## NaTi3VO3 (R3m)
r2SCAN+rVV10 results
total magnetic moment per atom: 0.0 μB per atom

## CdCl2 (P-3m1)
DD-RSH-CAM with spin-orbit coupling results
calculated band gap E_g: 6.6 eV
lab value: CdCl2 (R-3m): band gap = 6.4 eV (single crystal, near-normal-incidence reflectance)

## Ca6Dy4As6S3 (C2/m), (151) surface
DFT-r2SCAN results
specific surface energy: 0.6 J/m²

## Ag4MgAl3O8 (R-3m)
DFT-r2SCAN results
heat of formation: -2.0 eV atom⁻¹

## Ti3GeSi2 (Cmcm)
DFT-r2SCAN results
heat of formation: -0.7 eV atom⁻¹

## BaNi2B2 (Cmcm)
DFT-r2SCAN results
specific surface energy of the easiest face in its most favourable termination: 0.51 J/m²
work function Φ for the most stable facet and termination: 2.88 eV

## Hf3N2 (Immm)
DFT-r2SCAN results
shear elastic modulus: 114 GPa
E: 290 GPa

## Zr3Ta8C7(40-3) (C2/m)
DFT-r2SCAN results
specific surface energy: 2.2 J/m²